- rhombohedral LiBiO3 [R-3c]: r2SCAN+rVV10 electron effective mass 0.55 m₀
- monoclinic HfSnO4 [P2_1/m]: PBEsol electron effective mass 0.41 m₀
- monoclinic Fe3Zn4 [C2/m]: PBEsol net spin moment 0.91 μB/atom
- cubic SrSnO3: GW (G₀W₀@PBE) calculated bandgap 2.34 eV; vs experiment: SrSnO3 (Pnma): band gap 3.88 eV (powder, optical absorption edge)
- tetragonal Si3Ge [P-4m2]: r²SCAN C33 158.2 GPa, C44 78.45 GPa, Hill-averaged Poisson ratio 0.213, Vickers hardness predicted by an empirical model 9.887 GPa, polycrystalline longitudinal sound velocity 7.559 km/s, polycrystalline transverse sound velocity 4.567 km/s
- trigonal Ge3C [P3m1], +1.12% shear strain between [11-20] and [1-100]: rev-vdW-DF2 near-Fermi-level density of states (DOS, window half-width ≈ 0.2 eV) 0.113 states/eV per atom, strain energy 0.347 meV/atom, shear stress σ_s 0.558 GPa
- NaSi [Pm-3m]: PBEsol formation energy per atom 0.46 eV/atom
- rhombohedral In3Al2P5 [R3m], +2.4% uniaxial strain along [0001], other dimensions held: MACE-MPA-0 (machine-learned potential) strain energy 5.962 meV/atom, applied uniaxial stress (σ > 0 for tension) 3.239 GPa
- trigonal GaAlN2 [P3m1], -2% biaxial strain in the (0001) plane: PBE average volume per atom 10.9 A^3/atom
- rhombohedral InGaZnO4 [R3m], +1.2% biaxial strain in the (0001) plane: PET-OMat-S (machine-learned potential) average volume per atom 12.3 A^3/atom
- HfMo3N4 [P-3m1], -1.5% biaxial strain in the (0001) plane: PBEsol average volume per atom 10.0 A^3/atom
- GaAl7N8 [Pmm2], +1.5% uniaxial strain along [001]: PBEsol (remark: doubtful) hole conductivity effective mass (directional harmonic mean) 1.075 m₀
- tetragonal BaSe3 [P-42_1m]: PBEsol a-axis length 7.221 angstrom, lattice parameter c 4.134 angstrom, theoretical density 5.766 g/cm^3, average distance from each atom to its closest neighbor 2.630 angstrom, d_min(Ba–first shell) 3.319 angstrom, longest Ba bond length in the first coordination shell 4.134 angstrom; vs experiment: a = 7.287, c = 4.252 Å (single crystal, single-crystal X-ray diffraction), density 5.52 g/cm³ (BaS3 type, X-ray powder diffraction)
- monoclinic W7Mo [C2/m], +2.4% biaxial strain in the (001) plane: EAM (force field) strain energy 29.83 meV/atom, mean in-plane normal stress in the tension-positive convention 12.16 GPa
- Pb2ZrNbO6 [Pmm2]: SevenNet-0 (machine-learned potential) (remark: without LO-TO splitting) highest Γ-point phonon frequency 588 1/cm
- tetragonal Ce2Ni2In [P4/mbm], on the lattice of La2Ni2In: PBE average distance from each atom to its closest neighbor 2.853 angstrom, average distance from the Ce site to its 6 nearest neighbors 2.989 angstrom
- Ga3TeSeS, sheet, +3% biaxial strain in its plane: r²SCAN conduction band minimum below the vacuum level 4.21 eV
- HfSe2, two-dimensional crystal, +1.6% biaxial strain in its plane: PBE valence band maximum below the vacuum level 5.91 eV
- Co2HfSi2 [I4/mmm], -1.6% biaxial strain in the (001) plane: PBEsol average volume per atom 12.8 A^3/atom
- orthorhombic Pt2AgZn [Pmmm]: optB88-vdW formation energy per atom -0.28 eV/atom
- tetragonal LaBiAl2O6 [I-42m]: PBE a-axis length 5.376 angstrom, lattice parameter c 7.692 angstrom, theoretical density 7.438 g/cm^3, average distance from each atom to its closest neighbor 2.039 angstrom
- orthorhombic CoAg3 [Pmm2], +1.5% uniaxial strain along [100]: PBEsol average volume per atom 15.3 A^3/atom
- 2H-SiC [P63mc], started as wurtzite: non-SCC DFTB (tight binding) C44 163.2 GPa, ΔE relative to P63mc 12.11 meV/atom, Hill-averaged Poisson ratio 0.137, Vickers hardness predicted by an empirical model 28.22 GPa, polycrystalline longitudinal sound velocity 11.87 km/s, polycrystalline transverse sound velocity 7.699 km/s; vs experiment: SiC (4H, P63mc): Poisson's ratio 0.14 (single crystal, 298 K); SiC (alpha, P63mc): Knoop hardness 2480 kgf/mm², or 24.32 GPa (abrasive grade, about 98% SiC); SiC (phase not stated): longitudinal speed of sound 12.5 km/s (macroscopically isotropic), transverse speed of sound 7640 m/s, or 7.64 km/s (ceramic, density 3.1 g/cm3, acoustic microscopy pulse echo)
- tetragonal Li2ClF [P4/mmm]: GW (G₀W₀@PBE) calculated bandgap 9.73 eV